compound  space group  theory  result  lab value
Cs2LiGdI6  P63mc, no. 186  PBE  largest atomic moment 6.91 μB; magnetisation 0.16 T; lead of parallel spins over the best other order 0.0 meV per magnetic atom  -
KLaTe4  P4/nbm, no. 125  r2SCAN  formation energy -1.20 eV/atom  -
LiCrCl3  Cc  r2SCAN+rVV10  magnetic moment 0.80 μB/atom  -
Na4SiO4  P-43n, no. 218  HSE06  calculated band gap 5.46 eV  -
K6F7  P-1, no. 2  r2SCAN+rVV10  formation energy -2.73 eV/atom  -
Mg2In5Bi  P4/mmm, no. 123  PBE  volume 26.5 Å³/atom  -
RbAu2Br3  Imm2  HSE06  calculated least direct gap 3.85 eV  -
KFeF4  R3m  r2SCAN  volume 14.1 Å³/atom  KFeF4 (Pmn21): volume = 15.11 Å³/atom (diffraction)